[DFT-PBE] lead hafnate [R-3c]: volume = 14.3 Å3/atom; vs experiment: PbHfO3 (Pbam): volume = 13.97 Å³/atom (diffraction)
[DFT-r2SCAN] UNi2 [P63/mmc]: volume = 14.2 Å3/atom; vs experiment: volume = 14.69 Å³/atom (diffraction)
[r²SCAN+D4] Br2H2Si [P21/m]: volume = 25.1 Å3/atom
[r²SCAN+rVV10] P [I4/mmm]: volume = 16.2 Å3/atom; vs experiment: P (Cmce): volume = 19.03 Å³/atom (293 K, diffraction)
[r²SCAN+rVV10] MgSe2 [Pnnm]: volume = 22.9 Å3/atom
[DFT-PBE] RhTi3 [Fm-3m]: volume = 15.7 Å3/atom
[DFT-r2SCAN] Gd2LuPd2 [R-3]: volume = 24.3 Å3/atom
[DFT-r2SCAN] Ca2O6SrTe [P-1]: volume = 14.8 Å3/atom
[DFT-r2SCAN] GeNi9Ti2 [R-3m]: volume = 11.3 Å3/atom
[r²SCAN+rVV10] Rb2LiGdCl6 [Fm-3m]: volume = 27.3 Å3/atom
[DFT-r2SCAN] CrRh6V [Fm-3m]: volume = 13.5 Å3/atom
[DFT-r2SCAN] FeO4Ru [P2/c]: volume = 10.2 Å3/atom
[DFT-r2SCAN] cobalt monogermanide [P6/mmm]: volume = 13.5 Å3/atom
[DFT-PBE] Cs4AuInSn3 [Cc]: volume = 45.1 Å3/atom
[DFT-PBE] KNaTe [Pnma]: volume = 34.8 Å3/atom; vs experiment: volume = 33.78 Å³/atom (diffraction)
[r²SCAN+rVV10] ordered AsSe0.5S0.5 [Pc]: volume = 26.2 Å3/atom
[DFT-HSE06] AgCd3SeI5 [Cm]: volume = 39.2 Å3/atom
[DFT-r2SCAN] CuGe2NiSr [I-4m2]: volume = 18.0 Å3/atom
[DFT-r2SCAN] GeMo2Si3N8 [Pm]: volume = 10.8 Å3/atom
[r²SCAN+U] F6LiNi2 [Cmmm]: volume = 10.4 Å3/atom
[DFT-PBE] La5Pb3N [I4/mcm]: volume = 32.1 Å3/atom
[DFT-r2SCAN] PbSn2O5 [C2/m]: volume = 13.6 Å3/atom
[DFT-r2SCAN] B2Fe3Zn [C2/m]: volume = 9.6 Å3/atom
[DFT-r2SCAN] Ac2CuNiO5 [Cmmm]: volume = 13.5 Å3/atom
[DFT-r2SCAN] Hf7PTi2 [Cmcm], NM calculation: volume = 20.2 Å3/atom
[DFT-r2SCAN] MoO6Ra2Sr [R-3]: volume = 16.3 Å3/atom
[DFT-r2SCAN] AuBr2Rb [I4/mcm]: volume = 35.2 Å3/atom
[DFT-r2SCAN] BaCo2(PO4)2 [R-3]: volume = 12.1 Å3/atom; vs experiment: volume = 12.15 Å³/atom (298 K, diffraction)
[DFT-r2SCAN] Ca2LiTl [Fm-3m]: volume = 28.4 Å3/atom
[DFT-r2SCAN] Mn3HgB [Pm-3m]: volume = 14.0 Å3/atom
[DFT-r2SCAN] F6Fe2K [P4/mmm]: volume = 14.1 Å3/atom
[r²SCAN+U] double perovskite Lu2MnNiO6: volume = 10.5 Å3/atom